Computed values

[HSE06] BaAgPS₄ (space group No. 82): theoretical band gap = 2.3 eV
[r²SCAN] ZrBe (space group No. 221): theoretical band gap = 0.0 eV
[r²SCAN] NaYGeO₄ (space group No. 62): theoretical band gap = 4.4 eV
[vdW-DF-cx] AuAlO2 (space group R-3m): theoretical band gap = 0.7 eV
[r2SCAN+rVV10] Zr2NH2 (space group P-3m1): theoretical band gap = 0.0 eV
[HSE06] Sr₂NF (strontium nitride fluoride) (space group No. 166): theoretical band gap = 2.6 eV
[DD-r2SCANH with spin-orbit coupling] PbPdSi(P₂O₇)₂ (space group No. 11): theoretical band gap = 5.8 eV
[r²SCAN] olivine-type Mg₂SiS₄: theoretical band gap = 3.5 eV
[r2SCANh] AcCl₃ (actinium chloride) (space group No. 176): theoretical band gap = 6.3 eV
[HSE06] BaCuSbSe3 (space group P21/m): theoretical band gap = 1.3 eV
[r2SCAN+rVV10] CuTe₂Cl (space group No. 14): theoretical band gap = 0.6 eV; vs observed: optical gap = 1.2 eV (single crystal, 298 K, spectral reflectance)
[HSE06] Bi₂BrF₅ (space group No. 6): theoretical band gap = 4.9 eV
[r²SCAN] Ba2CaUO6 (space group Fm-3m): theoretical band gap = 2.5 eV
[r2SCAN+rVV10] Ca₂CdAs₂ (space group No. 36): theoretical band gap = 1.4 eV; vs observed: band gap = 1.0 eV (UV/vis absorption)
[r²SCAN] Mg₃Co₄Ge₄ (space group No. 217): theoretical band gap = 0.0 eV
[HSE06] KLaSe2 (space group R-3m): theoretical band gap = 3.0 eV
[HSE06] K₄Nb₃SbO₁₂ (space group No. 8): theoretical band gap = 3.5 eV
[HSE06] periclase (magnesium oxide): theoretical band gap = 6.6 eV; vs observed: band gap = 7.8 eV (rock-salt, approximate)
[DD-RSH-CAM with spin-orbit coupling] CdCN₂ (cadmium cyanamide) (space group No. 166): theoretical band gap = 4.6 eV
[GGA-PBE] LaLuHg2 (space group P4/mmm): theoretical band gap = 0.0 eV
[evGW0] NaAuS₂ (space group No. 12): theoretical band gap = 1.5 eV
[HSE06] MgSnP2 (space group I-42d): theoretical band gap = 2.1 eV
[HSE06] TiSi₃Se₄S₄ (space group No. 81): theoretical band gap = 2.0 eV
[DD-r2SCANH with spin-orbit coupling] TlNbTeO₅ (space group No. 9): theoretical band gap = 4.9 eV